HSE run on Cu3 Mn3 Se8 in R-3m, No. 166, uud state finished: calculated VBM–CBM gap = 0.00 eV
r²SCAN run on Mg1 Pd4 Sn2 Sr1 in R-3m, No. 166 finished: near-Fermi-level density of states (DOS, window half-width ≈ 0.2 eV) = 0.425 states/eV per atom
mBEEF run on Fe1 Ni1 Pd1 in I4mm, No. 107 finished: near-Fermi-level density of states (DOS, window half-width ≈ 0.2 eV) = 0.641 states/eV per atom, mean carrier speed at the Fermi energy = 4.704 10⁵ m/s, spin polarisation near the Fermi level = -50.39 %, max. atomic spin moment ms = 3.109 Bohr magnetons, relative total energy (C2/m phase taken as zero) = 19.24 meV atom⁻¹
MS1 run on Cu2HgSnS4 in I-42m finished: volume per atom = 21.5 Å³ per atom
r²SCAN run on Al2 Cd1 Cu4 Te8 Zn1 in Amm2, No. 38, +1% equibiaxial strain in (001) finished: volume per atom = 28.0 Å³ per atom
HSE run on A15 V3Pd finished: volume per atom = 13.5 Å³ per atom [expt.: volume 14.07 Å³/atom (diffraction)]
WC run on SrPbSn2O6 in I-42m, +1.5% biaxial strain in the (100) plane finished: hole effective mass mh* harmonically averaged over directions = 1.266 m_e
r2SCAN+D3(BJ) run on Se1 Sn2 Te5 Zr1 in P3m1, No. 156 finished: near-Fermi-level density of states (DOS, window half-width ≈ 0.2 eV) = 0.215 states/eV per atom
HISS run on Al2 B2 Fe2 Pd1 in Cmmm, No. 65, -2.4% equibiaxial strain in (001) finished: near-Fermi-level density of states (DOS, window half-width ≈ 0.2 eV) = 0.144 states/eV per atom, spin polarisation near the Fermi level = 0.81 %, max. atomic spin moment ms = 2.102 Bohr magnetons
rev-vdW-DF2 run on Mo1 Re1 S2 Te2 in P-6m2, No. 187 finished: a-axis lattice constant = 3.400 Å, mass per unit volume = 7.707 g/cm³, mean nearest-neighbour distance = 2.566 Å
LDA run on Ba2 Bi1 Li2 Sb1 in P-6m2, No. 187 finished: effective mass of electrons = 0.31 m_e
PBEsol+SOC run on F6 K2 W1 in P-62m, No. 189 finished: calculated VBM–CBM gap = 0.00 eV